DFT results

Calculations on Nb2CS MAX phase (P63/mmc, No. 194) with r2SCAN yield a ρ of 6.91 g cm⁻³, a signed distance to the hull of all other phases (positive above) of 17 meV atom⁻¹, an E_coh of 6.80 eV per atom and a density of states at the Fermi energy of 0.44 per eV per atom.
Calculations on AlRhB2O6 (R-3, No. 148) (temperature: 300) with Boltzmann equation in PET-MAD, on a structure that the potential relaxed and DFT didn't yield a coherence (tunnelling) conductivity normalised to total κ_L at 300 K (BTE, MLIP force constants) of 1 %, a four-phonon scattering rate normalized to the total rate for heat-carrying phonons at 300 K (BTE with MLP force constants) of 2 %, a κ-weighted median phonon MFP (MLIP, BTE, 300 K) of 94.7 nm, a κ_L along a at 300 K (MLIP, BTE) of 44.17 W/m·K, a bb component of the lattice thermal conductivity tensor at 300 K (BTE with MLIP force constants) of 44.17 W/m·K and a MLIP-based BTE lattice thermal conductivity along c at 300 K of 31.81 W/m·K.
Calculations on PaAsO (P4/nmm, No. 129) with PBEsol yield a logarithmic average phonon frequency ω_log of 16.6 meV and a λ⟨ω²⟩ of 73 meV².
With phonons alone in PBEsol, at 300 K, we obtain for V2CAs MAX phase an electron mean free path λ (300 K) of 4.4 nm.
With r2SCAN, we obtain for BaPdBr6 (R-3, No. 148) an average volume per atom of 33 Å³ per atom.
Calculations on NaBeSi2P (P3m1, No. 156) with r2SCAN (remark: without LO-TO splitting) yield a highest phonon wavenumber at q = 0 (without LO–TO splitting) of 570 cm-1.
Calculations on SrCaSi (P-62m, No. 189) with r2SCAN yield a total magnetic moment per atom of 0.0 μB/atom.
Calculations on Rh3InPb2 (P-6m2, No. 187) with PBEsol yield a total magnetic moment per atom of 0.0 μB/atom.
With r2SCAN, we obtain for NaGeN (P63mc, No. 186) an average electron effective mass of 0.27 m_e.
Calculations on Cs2NaYH6 (Fm-3m) with r2SCAN+rVV10 yield a calculated smallest direct band-gap energy E_g,dir of 3.24 eV.
Calculations on AcCl3 (P63/m, No. 176) (gap: HSE06, wavelength: 589, thickness: 500) with r2SCAN+rVV10 with independent particles and HSE06's gap, where absorption reaches 1 per μm yield a photon energy at α = 1 × 10⁴ cm⁻¹ of 6.91 eV.
Calculations on KNaNb2O6 (R3, No. 146) with r2SCAN yield an average volume per atom of 13 Å³ per atom.
Calculations on Zr4C2S3 (R3m, No. 160) with r2SCAN yield a minimum plasma frequency over polarization directions of 1.01 eV, a fraction of incident solar radiation absorbed by a flat surface of 57 %, a negative of the ratio of the real to the imaginary part of the permittivity at 633 nm of 0.00 and an optical reflectivity at a wavelength of 633 nm of 42 %.
Calculations on Ba2Mg3SiAs2 (P63/mmc, No. 194) with r2SCAN+rVV10 yield an average volume per atom of 28 Å³ per atom.
With PBE, we obtain for Zr3Ga (Pnma, No. 62) an enthalpy of formation of -0.3 eV per atom.
Calculations on BaSbO2Cl (Cmcm, No. 63) with HSE06+D3 yield an average volume per atom of 20 Å³ per atom. As measured, it has a volume of 20.63 Å³/atom (diffraction).